DFT results

ZnHgS2 (space group P3m1) by Stillinger-Weber (force field) => Hill-averaged shear modulus GH 28.09 GPa, VRH Young's modulus 76.06 GPa, stiffness matrix element C11 130.3 GPa, stiffness matrix element C12 67.36 GPa, stiffness matrix element C13 63.91 GPa, stiffness matrix element C33 130.1 GPa
TiPd2Cd (space group P4/mmm) by MACE-MPA-0 (machine-learned potential) => Hill-averaged shear modulus GH 32.25 GPa, VRH Young's modulus 87.71 GPa, stiffness matrix element C11 123.6 GPa, stiffness matrix element C12 100.9 GPa, stiffness matrix element C13 92.44 GPa, stiffness matrix element C33 122.1 GPa
NiZnTe2 (space group R3m) by MACE-MPA-0 (machine-learned potential) => Hill-averaged shear modulus GH 17.23 GPa, VRH Young's modulus 46.61 GPa, stiffness matrix element C11 84.11 GPa, stiffness matrix element C12 47.08 GPa, stiffness matrix element C13 34.07 GPa, stiffness matrix element C33 78.88 GPa
HfW3Si3Ge (space group Pm) by PET-OMat-S (machine-learned potential) => Hill-averaged shear modulus GH 90.61 GPa, VRH Young's modulus 235.6 GPa
MgAl2TiO6 (space group P4/mmm) by MACE-MPA-0 (machine-learned potential) => Hill-averaged shear modulus GH 114.0 GPa, VRH Young's modulus 285.4 GPa, stiffness matrix element C11 353.9 GPa, stiffness matrix element C12 102.7 GPa, stiffness matrix element C13 111.4 GPa, stiffness matrix element C33 367.5 GPa
In6NAs5 (space group P3m1) by MACE-MPA-0 (machine-learned potential) => Hill-averaged shear modulus GH 19.04 GPa, VRH Young's modulus 51.48 GPa, stiffness matrix element C11 85.80 GPa, stiffness matrix element C12 48.62 GPa, stiffness matrix element C13 37.18 GPa, stiffness matrix element C33 104.7 GPa
Sn3C2Ge (space group P3m1) by PET-OMAD-S (machine-learned potential) => Hill-averaged shear modulus GH 37.95 GPa, VRH Young's modulus 99.69 GPa, stiffness matrix element C11 134.9 GPa, stiffness matrix element C12 59.33 GPa, stiffness matrix element C13 63.21 GPa, stiffness matrix element C33 165.5 GPa
PbGeSi2O8 (space group C2) by SevenNet-0 (machine-learned potential) => Hill-averaged shear modulus GH 15.74 GPa, VRH Young's modulus 34.09 GPa, Poisson's ratio (Voigt–Reuss–Hill average) 0.083, longitudinal sound speed in the polycrystalline material 2.945 km s⁻¹, polycrystalline shear wave velocity 1.986 km s⁻¹, Debye characteristic temperature from elastic data 255.6 K
CdZnSSe (space group Pmm2) by Stillinger-Weber (force field) => Hill-averaged shear modulus GH 36.44 GPa, VRH Young's modulus 92.91 GPa, Poisson's ratio (Voigt–Reuss–Hill average) 0.275, longitudinal sound speed in the polycrystalline material 4.822 km s⁻¹, polycrystalline shear wave velocity 2.686 km s⁻¹, Debye characteristic temperature from elastic data 309.8 K
cubic RbCaCl3 by DFT (PBE) => Hill-averaged shear modulus GH 13.22 GPa, VRH Young's modulus 33.48 GPa, stiffness matrix element C11 53.00 GPa, stiffness matrix element C12 9.36 GPa, stiffness matrix element C44 9.34 GPa
Y3TaO7 (space group Cmmm) by SevenNet-l3i5 (machine-learned potential) => Hill-averaged shear modulus GH 83.66 GPa, VRH Young's modulus 213.2 GPa, Poisson's ratio (Voigt–Reuss–Hill average) 0.274, longitudinal sound speed in the polycrystalline material 6.633 km s⁻¹, polycrystalline shear wave velocity 3.701 km s⁻¹, Debye characteristic temperature from elastic data 511.1 K
Ga3PAs2 (space group Imm2) by PET-MAD-S 1.6 (machine-learned potential) => Hill-averaged shear modulus GH 42.86 GPa, VRH Young's modulus 106.0 GPa, Poisson's ratio (Voigt–Reuss–Hill average) 0.236, empirically estimated Vickers hardness 6.472 GPa, longitudinal sound speed in the polycrystalline material 5.021 km s⁻¹, polycrystalline shear wave velocity 2.951 km s⁻¹
MgZnSi4O10 (space group Amm2), using the MgZnGe4O10 cell parameters by rigid-ion Morse (force field) => Hill-averaged shear modulus GH 57.86 GPa, VRH Young's modulus 147.3 GPa, Poisson's ratio (Voigt–Reuss–Hill average) 0.273, longitudinal sound speed in the polycrystalline material 7.266 km s⁻¹, polycrystalline shear wave velocity 4.059 km s⁻¹, Debye characteristic temperature from elastic data 610.5 K
AgLiO (space group P4/mmm) by SevenNet-0 (machine-learned potential) => Hill-averaged shear modulus GH 35.51 GPa, VRH Young's modulus 92.26 GPa, stiffness matrix element C11 135.6 GPa, stiffness matrix element C12 37.28 GPa, stiffness matrix element C13 19.22 GPa, stiffness matrix element C33 294.8 GPa
Zn6S3SeTe2 (space group Pmm2) by MACE-MPA-0 (machine-learned potential) => Hill-averaged shear modulus GH 22.82 GPa, VRH Young's modulus 59.98 GPa, Poisson's ratio (Voigt–Reuss–Hill average) 0.314, longitudinal sound speed in the polycrystalline material 4.195 km s⁻¹, polycrystalline shear wave velocity 2.183 km s⁻¹, Debye characteristic temperature from elastic data 252.9 K
ZnO (space group P42/mnm) by PBE+D3(BJ) => Hill-averaged shear modulus GH 32.38 GPa, VRH Young's modulus 89.44 GPa, energy relative to zinc blende 26.73 meV atom⁻¹, Poisson's ratio (Voigt–Reuss–Hill average) 0.381, longitudinal sound speed in the polycrystalline material 5.603 km s⁻¹ [observed: ZnO (P63mc): shear modulus = 45.6 GPa (ceramic, pore-free), Young's modulus = 123 GPa (298 K, isotropic average from single-crystal elastic constants), longitudinal speed of sound = 5.96 km/s (Voigt-Reuss-Hill average of measured elastic constants); ZnO (hexagonal, P63mc): Poisson's ratio = 0.358 (293 K, polycrystal average from single-crystal data)]
CaZn2O3 (space group C2) by SevenNet-l3i5 (machine-learned potential) => Hill-averaged shear modulus GH 24.75 GPa, VRH Young's modulus 68.73 GPa
NiAl (space group R-3m), initially C2/m by MEAM (force field) => Hill-averaged shear modulus GH 62.21 GPa, VRH Young's modulus 162.1 GPa, stiffness matrix element C11 190.5 GPa, stiffness matrix element C12 75.17 GPa, stiffness matrix element C13 130.1 GPa, stiffness matrix element C33 217.8 GPa [observed: NiAl (B2, Pm-3m): shear modulus = 71.5 GPa (298 K), Young's modulus = 206 GPa]
AgHf2Sb3 (space group P-4m2) by PET-OMat-S (machine-learned potential) => Hill-averaged shear modulus GH 35.82 GPa, VRH Young's modulus 94.43 GPa, stiffness matrix element C11 116.6 GPa, stiffness matrix element C12 79.70 GPa, stiffness matrix element C13 61.34 GPa, stiffness matrix element C33 140.8 GPa
CoCu (space group P-6m2) by EAM (force field) => Hill-averaged shear modulus GH 60.99 GPa, VRH Young's modulus 159.9 GPa, stiffness matrix element C11 236.3 GPa, stiffness matrix element C12 120.5 GPa, stiffness matrix element C13 71.93 GPa, stiffness matrix element C33 267.8 GPa
GeHfO4 (space group Cmmm) by MACE-MPA-0+D3(BJ) (machine-learned potential) => Hill-averaged shear modulus GH 105.4 GPa, VRH Young's modulus 269.4 GPa, Poisson's ratio (Voigt–Reuss–Hill average) 0.278, longitudinal sound speed in the polycrystalline material 6.583 km s⁻¹, polycrystalline shear wave velocity 3.649 km s⁻¹, Debye characteristic temperature from elastic data 543.8 K
InGa5P6 (space group Cm) by MACE-MPA-0+D3(BJ) (machine-learned potential) => Hill-averaged shear modulus GH 39.67 GPa, VRH Young's modulus 102.8 GPa
Ag2PbBiI (space group P3m1) by rev-vdW-DF2 => Hill-averaged shear modulus GH 5.40 GPa, VRH Young's modulus 15.31 GPa, stiffness matrix element C11 43.12 GPa, stiffness matrix element C12 27.51 GPa, stiffness matrix element C13 26.03 GPa, stiffness matrix element C33 39.75 GPa
In3GaAl2As6 (space group P3m1) by PET-OMAD-S (machine-learned potential) => Hill-averaged shear modulus GH 28.83 GPa, VRH Young's modulus 74.41 GPa, stiffness matrix element C11 103.1 GPa, stiffness matrix element C12 40.04 GPa, stiffness matrix element C13 33.18 GPa, stiffness matrix element C33 113.4 GPa
SnVN2F2 (space group Pm) by PET-OMat-S (machine-learned potential) => Hill-averaged shear modulus GH 49.08 GPa, VRH Young's modulus 133.8 GPa
GeZr2O6 (space group C222) by rigid-ion Morse (force field) => Hill-averaged shear modulus GH 7.88 GPa, VRH Young's modulus 22.93 GPa, Poisson's ratio (Voigt–Reuss–Hill average) 0.456, longitudinal sound speed in the polycrystalline material 5.968 km s⁻¹, polycrystalline shear wave velocity 1.701 km s⁻¹, Debye characteristic temperature from elastic data 200.8 K
InAl2P3 (space group I-4m2) by GFN1-xTB (tight binding) => Hill-averaged shear modulus GH 31.32 GPa, VRH Young's modulus 81.80 GPa, stiffness matrix element C11 118.7 GPa, stiffness matrix element C12 37.09 GPa, stiffness matrix element C13 56.94 GPa, stiffness matrix element C33 93.81 GPa
Lu2ScAl9 (space group P-3m1) by PET-MAD-S 1.6 (machine-learned potential) => Hill-averaged shear modulus GH 57.34 GPa, VRH Young's modulus 137.5 GPa, stiffness matrix element C11 155.7 GPa, stiffness matrix element C12 38.51 GPa, stiffness matrix element C13 34.82 GPa, stiffness matrix element C33 157.8 GPa
SrSc2NbO6 (space group Pmc21) by MACE-MPA-0 (machine-learned potential) => Hill-averaged shear modulus GH 59.43 GPa, VRH Young's modulus 157.6 GPa, Poisson's ratio (Voigt–Reuss–Hill average) 0.326, longitudinal sound speed in the polycrystalline material 6.808 km s⁻¹, polycrystalline shear wave velocity 3.460 km s⁻¹, Debye characteristic temperature from elastic data 500.7 K
ZrTiCu2 (space group P4mm) by EAM (force field) => Hill-averaged shear modulus GH 40.37 GPa, VRH Young's modulus 108.8 GPa, stiffness matrix element C11 201.5 GPa, stiffness matrix element C12 44.94 GPa, stiffness matrix element C13 107.8 GPa, stiffness matrix element C33 145.3 GPa
NbP (space group I41md) by PET-OMAD-S (machine-learned potential) => Hill-averaged shear modulus GH 93.24 GPa, VRH Young's modulus 237.9 GPa, stiffness matrix element C11 290.2 GPa, stiffness matrix element C12 153.2 GPa, stiffness matrix element C13 121.1 GPa, stiffness matrix element C33 237.2 GPa [observed: C11 = 350 GPa (tetragonal non-centrosymmetric, single crystal, 77 K, ultrasound pulse-echo), C33 = 270 GPa (tetragonal non-centrosymmetric, single crystal, 77 K, ultrasound pulse-echo)]
VTi2NiSi4 (space group Pm) by PET-OMat-S (machine-learned potential) => Hill-averaged shear modulus GH 57.01 GPa, VRH Young's modulus 151.4 GPa